Computed values

SrPt2In2 (I4/mmm) was studied in MS-B86bl, where its atomic volume equals 23.2 Å^3/atom.

GaAlAs2 (C2/m) was studied in r2SCAN meta-GGA, where its lowest zone-centre optic mode frequency (negative when imaginary) equals 58.02 1/cm, its lattice thermal conductivity (κxx + κyy + κzz)/3 at 300 K equals 29.78 W m⁻¹ K⁻¹ and its isotopically pure lattice thermal conductivity κ_pure at 300 K, averaged over x, y and z equals 30.23 W m⁻¹ K⁻¹. Experimentally, Al0.5Ga0.5As (alloy, F-43m) has a thermal conductivity of 11 W/(m K) (alloy).

MnGe2I6 (C2/m) was studied in rVV10 (remark: without LO-TO splitting), where its highest Γ-point phonon frequency equals 165 1/cm.

Within GFN1-xTB (tight binding), zinc-blende SiGe (ε_biax = +2.4% in the (110) plane) (remark: without LO-TO splitting) is found to have a highest Γ-point phonon frequency of 322 1/cm. When Si0.5Ge0.5 (diamond-type random alloy, Fd-3m) is measured, the highest zone-centre phonon is 490 cm⁻¹ (film, 300 K, Raman scattering).

Within DFT-LDA, SiSn (P63mc) is found to have an atomic volume of 25.9 Å^3/atom.

TiNiSb (P63mc) was studied in r2SCAN meta-GGA, where its (ρλ)_c equals 10.19 10⁻¹⁶ Ω m².

Al2Te3 (Cm) was studied in DFT-LDA, where its atomic volume equals 30.5 Å^3/atom.

Within HSE06 hybrid DFT, Rb3LaCl6 (R-3) is found to have a calculated min. direct gap of 6.600 eV.

Within DFT (PBEsol), SrLaPSe (R3m) is found to have an atomic volume of 28.4 Å^3/atom.

HfTiMo2 (Fm-3m) was studied in SevenNet-0 (machine-learned potential), where its lowest zone-centre optic mode frequency (negative when imaginary) equals -29.42 1/cm.

Within HSE06 hybrid DFT, L12 VPt3 is found to have an atomic volume of 14.9 Å^3/atom. Experiment gives it a volume of 14.49 Å³/atom (diffraction).

Mo3S3Se2Te (Cm) (ε_biax = -0.75% in the (001) plane) was studied in r²SCAN+D3(BJ), where its ΔE vs. the undeformed cell equals 1.645 meV per atom and its average in-plane stress (tensile positive) equals -1.776 GPa.

NaCaLaF6 (P3) was studied in HSE06 hybrid DFT, where its calculated band gap equals 9.65 eV.

chalcopyrite MgSiAs2 (I-42d) was studied in r2SCAN meta-GGA, where its calculated band gap equals 1.53 eV. Measurements on it find a band gap of 1.83 eV.

TaRu2In (P4/mmm) was studied in N12, where its atomic volume equals 15.9 Å^3/atom.

Zr2Pd (I4/mmm) (on the lattice of Ti2Pd) was studied in DFT-LDA (remark: doubtful: the cell isn't fully relaxed), where its near-Fermi-level density of states (DOS, window half-width ≈ 0.2 eV) equals 0.878 states/eV per atom and its Fermi velocity averaged over the Fermi surface equals 4.158 10⁵ m/s.